compound & symmetry & method & average volume per atom [Å^3/atom] & expt. \\
\hline
tetragonal lithium zinc indium sulfide LiZn$_2$InS$_4$ & I$\bar{4}$2m & HSE & 21.2 & - \\
Hg2SnSe4 & I-4 & r2SCAN+rVV10 & 28.1 & volume = 27.55 Å³/atom (diffraction) \\
tetragonal calcium tin telluride Ca$_2$Sn$_3$Te$_5$ & I4/mmm & r2SCAN+rVV10 & 32.0 & - \\
Na2HgSiS4 & I-4 & r²SCAN & 24.3 & - \\
tetragonal titanium copper germanide Ti$_4$CuGe & I422 & r²SCAN & 16.0 & - \\
tetragonal magnesium rhodium hydride Mg$_4$Rh$_2$H$_{11}$ & P4mm & r²SCAN & 8.4 & - \\
tetragonal Cu-Ag-Al compound CuAg$_4$Al$_8$ & I4mm & r2SCAN+rVV10 & 15.7 & - \\
RbCl4 & I41/amd & r2SCAN+rVV10 & 29.1 & - \\